Relaxed structures from a DFT study of B on Mo's site in MoO3 (Pnma)

They can include metastable forms and reference structures, such as a clean host or a free molecule. Learned potentials proposed many of the starting structures, and made any amorphous part.

A periodic cell (BMo31O96, charge +2, atomic moments summing to 0.9 μB), relaxed in r2SCAN+rVV10 with forces of up to 0.29 eV/Å left:
128
Lattice="0 7.3568 -7.8071 0 -7.3568 -7.8071 -13.7642 0 0" pbc="T T T"
B -13.601 0.001 -14.369
Mo -5.404 0.915 -13.964
O -3.747 0.91 -13.761
O -5.926 -0.928 -13.665
O -7.746 0.919 -13.677
O -9.945 -0.891 -13.577
O -0.883 -0.783 -13.598
O -12.71 0.744 -13.587
Mo -8.287 -0.919 -13.382
O -3.039 -0.995 -11.923
O -3.109 2.777 -11.864
Mo -1.454 2.765 -11.933
O -5.609 -2.757 -11.784
Mo -1.396 -0.934 -11.798
Mo -12.265 0.944 -11.791
O -5.655 0.919 -11.791
O -10.617 0.958 -11.783
O -8.083 -0.922 -11.657
O -12.772 2.771 -11.689
O -8.103 2.766 -11.658
O -0.873 -2.779 -11.624
O -12.747 -0.949 -11.575
O -0.924 0.923 -11.618
O -10.609 -2.816 -11.521
Mo -12.252 -2.785 -11.317
Mo -5.4 -2.754 -10.06
Mo -5.418 0.92 -10.072
Mo -5.408 4.599 -10.066
O -3.74 -2.735 -9.869
O -3.752 0.887 -9.934
O -3.745 4.603 -9.887
O -5.917 -4.596 -9.767
O -7.761 -2.758 -9.778
O -5.952 -0.916 -9.765
O -1.223 -0.932 -9.811
O -12.489 0.933 -9.817
O -7.778 0.925 -9.779
O -5.942 2.761 -9.768
O -1.237 2.766 -9.805
O -7.787 4.609 -9.775
O -1.04 -4.775 -9.703
O -9.961 -0.917 -9.676
O -9.928 -4.617 -9.602
O -12.474 -2.826 -9.576
O -9.97 2.771 -9.643
O -12.567 4.675 -9.625
Mo -8.263 -4.595 -9.466
Mo -8.299 -0.915 -9.481
Mo -8.306 2.769 -9.478
O -11.723 -6.099 -8.703
Mo -1.476 6.329 -8.156
Mo -1.499 2.692 -8.078
Mo -1.326 -4.674 -7.985
Mo -1.477 -0.964 -8.035
Mo -12.265 0.932 -8.046
O -5.604 -6.437 -7.884
O -2.98 -4.737 -7.893
O -5.641 -2.755 -7.889
O -3.122 -0.912 -7.915
O -5.619 0.918 -7.888
O -3.149 2.676 -7.94
O -5.623 4.591 -7.887
O -3.111 6.429 -7.878
O -0.971 -2.782 -7.791
O -12.813 -0.884 -7.819
O -8.102 -0.916 -7.756
O -10.624 0.927 -7.848
O -0.917 0.888 -7.822
O -12.856 2.759 -7.812
O -8.082 2.761 -7.756
O -0.996 4.552 -7.762
O -8.018 -4.6 -7.746
O -8.037 6.444 -7.745
O -12.805 -4.5 -7.577
O -10.547 -2.74 -7.619
O -10.709 4.656 -7.634
O -0.782 -6.596 -7.527
Mo -12.198 -2.697 -7.453
O -13.028 6.405 -7.509
Mo -12.35 4.582 -7.399
Mo -5.408 -2.761 -6.166
Mo -5.415 0.917 -6.161
Mo -5.406 4.587 -6.164
O -3.745 -2.769 -6.018
O -1.199 -0.934 -5.955
O -3.756 0.929 -5.968
O -12.478 0.955 -5.956
O -3.745 4.546 -5.989
O -5.936 -4.595 -5.856
O -7.779 -2.754 -5.872
O -5.943 -0.922 -5.859
O -7.767 0.915 -5.873
O -1.25 2.749 -5.883
O -5.957 2.755 -5.858
O -7.765 4.596 -5.873
O -9.947 -4.628 -5.796
O -1.117 -4.619 -5.847
O -9.957 2.751 -5.769
O -12.504 -2.698 -5.714
O -9.967 -0.895 -5.74
O -12.524 4.499 -5.667
Mo -8.29 -4.6 -5.579
Mo -8.303 -0.918 -5.564
Mo -8.297 2.759 -5.573
Mo -1.459 -0.938 -4.219
Mo -12.304 0.925 -4.238
Mo -1.412 2.736 -4.15
O -3.108 -0.93 -4.076
O -5.622 -2.756 -3.984
O -5.631 0.917 -3.98
O -0.904 -2.742 -3.869
O -12.823 -0.875 -3.861
O -10.681 0.936 -3.881
O -0.858 0.889 -3.941
O -3.053 2.741 -3.907
O -8.099 -0.915 -3.838
O -12.833 2.697 -3.783
O -8.098 2.756 -3.848
O -10.628 -2.711 -3.678
Mo -12.281 -2.72 -3.535
Mo -5.397 0.911 -2.259
O -1.268 -0.881 -2.053
O -3.736 0.879 -2.095
O -5.937 -0.924 -1.955
O -7.737 0.924 -1.97
O -9.961 -0.81 -1.768
Mo -8.296 -0.902 -1.655
O -12.445 0.736 -1.717

A periodic cell (BMo31O96, charge +2, atomic moments summing to 0.9 μB), relaxed in r2SCAN+rVV10 with forces of up to 0.48 eV/Å left:
128
Lattice="0 7.3568 -7.8071 0 -7.3568 -7.8071 -13.7642 0 0" pbc="T T T"
Mo -5.406 0.932 -13.969
O -3.749 0.923 -13.763
O -5.946 -0.913 -13.676
O -1.141 -0.899 -13.65
O -7.745 0.926 -13.684
O -9.95 -0.879 -13.591
O -12.721 1.091 -13.594
Mo -8.291 -0.911 -13.387
Mo -1.457 -0.931 -11.932
O -3.033 2.827 -11.94
O -5.622 -2.745 -11.792
O -3.111 -0.937 -11.843
Mo -12.272 0.901 -11.796
O -10.622 0.902 -11.781
O -5.651 0.92 -11.794
Mo -1.389 2.771 -11.812
O -0.905 -2.772 -11.659
O -12.769 -0.931 -11.694
O -8.093 -0.917 -11.661
O -8.094 2.766 -11.663
O -0.926 0.924 -11.621
O -12.768 2.779 -11.597
O -10.638 -2.829 -11.469
Mo -12.289 -2.803 -11.335
Mo -5.404 -2.75 -10.068
Mo -5.417 0.929 -10.074
Mo -5.396 4.601 -10.069
O -1.299 -4.637 -9.851
O -3.742 -2.757 -9.889
O -3.751 0.971 -9.931
O -3.735 4.578 -9.881
O -5.928 -4.585 -9.773
O -7.786 -2.764 -9.78
O -5.94 -0.912 -9.764
O -1.224 -0.907 -9.795
O -12.491 0.909 -9.816
O -7.776 0.921 -9.782
O -5.951 2.765 -9.776
O -1.227 2.794 -9.813
O -7.75 4.601 -9.789
O -9.968 -0.925 -9.664
O -9.96 2.767 -9.66
O -9.955 -4.708 -9.559
O -12.578 -2.804 -9.616
O -12.473 4.639 -9.616
Mo -8.291 -4.611 -9.464
Mo -8.307 -0.924 -9.485
Mo -8.297 2.761 -9.483
Mo -1.498 -4.486 -8.149
Mo -1.498 -0.847 -8.071
Mo -12.259 0.911 -8.045
Mo -1.449 2.815 -8.037
Mo -1.334 6.52 -8.007
O -5.6 -6.427 -7.888
O -3.13 -4.587 -7.859
O -5.629 -2.751 -7.893
O -3.149 -0.828 -7.947
O -10.616 0.899 -7.856
O -5.623 0.939 -7.895
O -3.096 2.8 -7.899
O -5.632 4.598 -7.894
O -2.989 6.53 -7.878
O -1.006 -2.709 -7.766
O -12.853 -0.901 -7.797
O -8.092 -0.917 -7.76
O -0.917 0.969 -7.816
O -12.797 2.744 -7.829
O -8.083 2.77 -7.76
O -0.893 4.641 -7.777
O -8.057 6.445 -7.757
O -8.022 -4.598 -7.747
O -12.835 6.377 -7.678
O -10.705 -2.804 -7.633
O -10.595 4.638 -7.628
O -0.805 -6.287 -7.545
O -13.02 -4.576 -7.54
Mo -12.349 -2.749 -7.417
Mo -12.242 4.56 -7.426
B -13.601 -5.518 -6.568
Mo -5.406 -2.74 -6.17
Mo -5.413 0.933 -6.169
Mo -5.412 4.61 -6.169
O -3.745 -2.701 -6.001
O -3.752 0.925 -5.987
O -3.75 4.621 -6.007
O -5.923 -4.582 -5.857
O -7.768 -2.751 -5.88
O -5.95 -0.906 -5.872
O -1.245 -0.901 -5.89
O -12.458 0.934 -5.946
O -7.763 0.931 -5.884
O -5.945 2.77 -5.857
O -1.179 2.79 -5.942
O -7.776 4.601 -5.873
O -0.884 -4.732 -5.821
O -9.945 -4.625 -5.791
O -9.963 2.744 -5.765
O -12.536 -2.67 -5.689
O -9.959 -0.897 -5.743
O -12.491 4.496 -5.694
Mo -8.288 -4.592 -5.583
Mo -8.296 -0.911 -5.581
Mo -8.303 2.763 -5.571
Mo -1.43 -0.9 -4.157
Mo -12.311 0.92 -4.224
Mo -1.459 2.775 -4.21
O -3.111 2.766 -4.089
O -5.606 -2.748 -3.986
O -5.614 0.925 -3.986
O -8.056 -0.906 -3.861
O -3.073 -0.902 -3.939
O -0.873 0.944 -3.94
O -0.882 -2.739 -3.839
O -12.832 -0.855 -3.795
O -10.693 0.934 -3.846
O -12.847 2.693 -3.771
O -8.11 2.757 -3.843
O -10.606 -2.727 -3.736
Mo -12.251 -2.737 -3.53
Mo -5.389 0.936 -2.264
O -3.729 0.955 -2.087
O -5.913 -0.914 -1.96
O -7.716 0.924 -1.973
O -9.903 -0.883 -1.878
O -1.099 -0.755 -1.922
Mo -8.246 -0.917 -1.677
O -12.332 0.841 -1.445
O -11.759 0.121 -0.645

A periodic cell (BMo31O96, atomic moments summing to 0.8 μB), relaxed in r2SCAN+rVV10 with forces of up to 0.22 eV/Å left:
128
Lattice="0 7.3568 -7.8071 0 -7.3568 -7.8071 -13.7642 0 0" pbc="T T T"
Mo -5.434 0.922 -13.96
O -1.237 -0.893 -13.773
O -5.965 -0.923 -13.661
O -12.681 0.763 -13.721
O -7.769 0.921 -13.667
O -3.786 0.907 -13.739
O -9.97 -0.876 -13.587
Mo -8.319 -0.914 -13.365
Mo -1.427 -0.911 -12.041
Mo -1.41 2.761 -12.044
O -3.073 2.773 -11.922
O -5.629 -2.753 -11.784
O -12.83 -0.892 -11.771
O -3.081 -0.935 -11.849
O -5.699 0.919 -11.788
O -12.801 2.734 -11.782
O -0.875 -2.749 -11.745
O -0.877 0.918 -11.728
O -10.641 -2.752 -11.614
O -8.127 -0.917 -11.636
O -10.627 0.912 -11.618
O -8.117 2.76 -11.634
Mo -12.297 -2.726 -11.428
Mo -12.278 0.924 -11.4
Mo -5.427 -2.757 -10.055
Mo -5.44 0.924 -10.069
Mo -5.427 4.601 -10.064
O -3.779 0.939 -9.952
O -1.151 -4.552 -9.861
O -3.772 -2.774 -9.852
O -1.22 -0.896 -9.855
O -1.229 2.753 -9.857
O -3.771 4.593 -9.877
O -5.961 -4.593 -9.762
O -7.809 -2.76 -9.762
O -5.963 -0.918 -9.757
O -7.797 0.92 -9.756
O -5.97 2.767 -9.765
O -7.805 4.604 -9.764
O -12.492 -2.619 -9.716
O -12.481 0.932 -9.684
O -12.553 4.509 -9.745
O -9.982 -4.657 -9.575
O -9.988 -0.903 -9.616
O -9.987 2.744 -9.61
Mo -8.333 -0.917 -9.451
Mo -8.329 2.758 -9.455
Mo -8.322 -4.6 -9.447
B -12.886 -6.924 -8.167
Mo -1.261 -4.577 -8.13
Mo -1.473 -0.89 -8.133
Mo -1.473 2.732 -8.134
Mo -1.473 6.382 -8.121
O -0.577 -6.512 -7.96
O -3.131 -0.81 -7.972
O -3.13 2.691 -7.967
O -12.946 6.357 -7.992
O -5.616 -6.428 -7.885
O -2.897 -4.833 -7.883
O -12.902 -4.338 -7.866
O -5.689 -2.76 -7.888
O -5.643 0.929 -7.887
O -5.67 4.597 -7.887
O -3.117 6.556 -7.91
O -1.061 -2.706 -7.797
O -12.889 -0.864 -7.785
O -0.896 0.94 -7.803
O -12.863 2.757 -7.797
O -1.011 4.572 -7.793
O -8.068 -4.601 -7.726
O -10.612 -2.76 -7.666
O -8.104 -0.916 -7.725
O -8.097 2.763 -7.73
O -10.669 4.616 -7.705
O -8.054 6.441 -7.73
O -10.68 0.914 -7.624
Mo -12.325 4.594 -7.553
Mo -12.276 -2.719 -7.478
Mo -12.334 0.921 -7.427
O -11.989 -6.413 -7.035
Mo -5.425 -2.756 -6.168
Mo -5.435 0.925 -6.158
Mo -5.429 4.6 -6.164
O -3.763 -2.76 -6.055
O -3.781 0.938 -5.969
O -3.769 4.595 -6.022
O -5.956 -4.589 -5.85
O -1.115 -4.643 -5.946
O -7.807 -2.755 -5.85
O -5.957 -0.918 -5.858
O -1.219 -0.866 -5.934
O -7.787 0.922 -5.856
O -1.215 2.733 -5.931
O -7.801 4.598 -5.852
O -9.976 -4.641 -5.751
O -5.968 2.766 -5.85
O -12.547 4.607 -5.822
O -12.517 -2.654 -5.715
O -9.983 -0.893 -5.695
O -12.523 0.935 -5.684
O -9.984 2.75 -5.722
Mo -8.324 -4.599 -5.556
Mo -8.325 -0.917 -5.546
Mo -8.327 2.76 -5.549
Mo -1.45 -0.917 -4.216
Mo -1.428 2.762 -4.207
O -3.109 -0.928 -4.073
O -5.631 -2.752 -3.986
O -5.673 0.922 -3.983
O -3.083 2.784 -4.034
O -0.903 -2.753 -3.94
O -12.838 -0.88 -3.798
O -8.097 -0.911 -3.818
O -0.902 0.923 -3.848
O -12.821 2.739 -3.802
O -8.115 2.755 -3.821
Mo -12.269 -2.778 -3.662
O -10.607 -2.754 -3.748
O -10.674 0.92 -3.711
Mo -12.317 0.915 -3.508
Mo -5.422 0.925 -2.261
O -3.763 0.933 -2.131
O -1.303 -0.974 -2.042
O -5.948 -0.917 -1.952
O -7.773 0.922 -1.948
O -9.977 -0.851 -1.756
O -12.441 0.839 -1.681
Mo -8.314 -0.911 -1.643
